With DFT-r2SCAN, we obtain for TiMo (Pm-3m) (remark: without LO-TO splitting) a highest-frequency Γ mode without LO–TO splitting of 245 cm-1.

With DFT-PBEsol, we obtain for ThCu2 (P6/mmm) a theoretical band gap of 0.00 eV.

Calculations on Ag2Cu3NiSn2 (R3m) (at 3 GPa) with DFT-r2SCAN yield a theoretical band gap of 0.00 eV.

Calculations on CsCl-type RbI ((001) in-plane biaxial strain of +2%) with GW (G₀W₀@PBE) yield a theoretical band gap of 5.40 eV. When unstrained RbI (rocksalt, Fm-3m) is measured, the band gap is 6.1 eV.

With PBEsol+U, we obtain for Zn$_{2}$SSe (P$\bar{4}$m2, No. 115) a V/N of 19.9 Å3/atom.

With rev-vdW-DF2, we obtain for ScGe$_{2}$SbSe$_{5}$ (P3m1, No. 156) ((0001) in-plane biaxial strain of -0.75%) a lattice parameter a of 3.931 angstrom, a cell length c of 16.07 angstrom, a density ρ of 5.457 g/cm³, a nearest-neighbor distance averaged over all atoms of 2.736 angstrom, a min. Sb–1NN distance of 2.765 angstrom and a distance from antimony to the furthest atom in its first coordination sphere of 3.059 angstrom.

Calculations on SnSiO$_{4}$ (Cmmm, No. 65) with GW (G₀W₀@PBE) yield a theoretical minimum vertical band gap of 4.137 eV.

With SCAN, we obtain for Se$_{3}$Cl$_{2}$ (P2$_{1}$/c, No. 14) (uniaxial strain ∥ [100]: +2.4%, transverse dimensions constant) a theoretical minimum vertical band gap of 1.864 eV.